[LDA] TiGe2O6 (C2): computed E_gap = 4.4 eV
[revPBE+D3(BJ)] Ga1 S1 (No. 166), freestanding sheet, 2 ML: VBM depth below vacuum = 5.8 eV [experimental value: Ga1 S1 (P63/mmc): ionisation energy = 6.5 eV (ultraviolet photoemission in ultrahigh vacuum)]
[vdW-DF] Ge1 Sb2 Se4 (No. 160), point defect Se_{Ge}^×, 28-atom cell, chemical potentials of the pure elements (remark: doubtful: it includes the strain energy of another functional's geometry): defect formation energy = 1.6 eV
[LDA] S3 Sn1 Te1 Ti1 (No. 156), point defect V_{Ti}^×, 24-atom cell, chemical potentials of the pure elements (remark: doubtful: it includes the strain energy of another functional's geometry): defect formation energy = 4.3 eV
[r²SCAN] InGaAl2N4 (Cm), neutral Al vacancy (site 4 of 4), 32-atom cell, from the pure elements (remark: doubtful: it includes the strain energy of another functional's geometry): defect formation energy = 9.2 eV
[GGA-PBEsol] Ga1 In3 O6 (No. 146), point defect V_{In}^× (site 1 of 3), 40-atom cell, chemical potentials of the pure elements: defect formation energy = 8.2 eV
[WC] Pd1 Sn4 (No. 68), (110)-oriented surface, 8.4 Å thick film: density of electronic states g(E) within roughly 0.2 eV on either side of the Fermi level = 0.422 states/eV per atom
[GGA-PBE] A15 Nb3Pb (remark: doubtful): density of electronic states g(E) within roughly 0.4 eV on either side of the Fermi level = 1.051 states/eV per atom
[r²SCAN] Hf1 N4 Zr3 (No. 221): calculated density = 8.850 g/cm³, mean nearest-neighbour distance = 2.284 Å, a = 4.569 Å, average distance d_avg from Zr to the 6 nearest atoms = 2.284 Å, average distance d_avg from Hf to the 6 nearest atoms = 2.284 Å
[MS2] Ga3 O6 Sc1 (No. 146) (remark: doubtful: it includes the strain energy of another functional's geometry): formation energy from the elements = -2.3 eV/atom
[MACE-MPA-0 (machine-learned potential)] C4 Nb3 Zr1 (No. 166), point defect N_{C} (next to 6 Nb), sublattice concentration 1/16: substitution energy = -1.1 eV
[LDA] S1 Se1 Sn1 (No. 186), freestanding sheet, 2 ML: cleavage energy Ecl = 0.2 J/m²
[BLYP] Ge2 Mo1 Si2 W1 (No. 12), (100)-oriented surface, 4.0 Å thick film (remark: doubtful: it includes the strain energy of another functional's geometry): surface energy per unit area = 0.9 J/m²
[GGA-PBE] cubic NbC, (001)-oriented surface, 17.9 Å thick film: surface energy per unit area = 1.4 J/m² [experimental value: NbC (Fm-3m): mean surface energy = 2.35 J/m²]
[GGA-PBEsol] FeMn (P4/mmm), (101) surface, 4.0 Å film (remark: doubtful): work function Φ = 5.2 eV
[r²SCAN] Ba2 Cl2 P1 Rb1 (No. 187), (11-20)-oriented surface, 8.9 Å thick film: electron affinity χ = 1.5 eV